Task: estimate the DFT (r2SCAN) result for SrZnGa (space group P6_3/mmc, No. 194).
Answer: a-axis length 4.491 Å, c-axis length 8.584 Å, mass density 4.934 g/cm3 and mean nearest-neighbour (NN) spacing 2.850 Å

Task: estimate the MACE-MPA-0 (machine-learned potential) result for CsCuTe (space group P2_1/m, No. 11).
Answer: volume per atom 44 Å³/atom

Q: What does DD-r2SCANH give for In3GaAl2N6 (space group P3m1, No. 156) (+2.4% biaxial strain in the (0001) plane)?
A: The calculated energy band gap is 2.0 eV.

Q: What does hybrid DFT (HSE06) give for ordered HgGe0.5Si0.5As2 (space group I-4, No. 82) (-1% uniaxial strain along [001])?
A: The volume per atom is 24 Å³/atom.

Q: What does r2SCAN+D3(BJ) give for Be6S5O (space group P31m, No. 157) (remark: without LO-TO splitting)?
A: The highest optical phonon frequency at Γ is 686 cm-1.

Task: estimate the MACE-MPA-0 (machine-learned potential) result for Sr5CaO6 (space group C2/m, No. 12).
Answer: volume per atom 17 Å³/atom

Task: estimate the MACE-MPA-0 (machine-learned potential) result for LaFeCoP2 (space group I-4m2, No. 119).
Answer: E_f -1.0 eV atom⁻¹

Task: estimate the PET-MAD-S 1.6+D3(BJ) (machine-learned potential) result for InSiS3 (space group P-31m) (-1% biaxial strain in the (0001) plane) (remark: without LO-TO splitting).
Answer: highest optical phonon frequency at Γ 608 cm-1

Task: estimate the DFT (r2SCAN) result for Ru2C (space group Pnnm, No. 58).
Answer: density of states N(E) averaged over approximately E_F ± 0.4 eV 0.919 states/eV per atom

Task: estimate the DFT (LDA) result for VNbN2 (space group Pmm2) (on the lattice of TaNbN2).
Answer: density of states N(E) averaged over approximately E_F ± 0.2 eV 0.158 states/eV per atom and mean carrier speed at the Fermi energy 2.283 10⁵ m/s

Task: estimate the DFT-PBEsol result for CaAg (space group Cmcm).
Answer: mass density 4.742 g/cm3, mean nearest-neighbour (NN) spacing 2.972 Å, a-axis length 4.092 Å, unit-cell parameter b 11.21 Å, c-axis length 4.518 Å and average distance from the Ca site to its 7 nearest neighbors 3.155 Å
When CaAg (Cmcm) is measured, a = 4.058, b = 11.457, c = 4.654 Å (diffraction, on the paper's own axes).

Task: estimate the TM result for TlPSSe2 (space group Immm).
Answer: E_f -0.3 eV atom⁻¹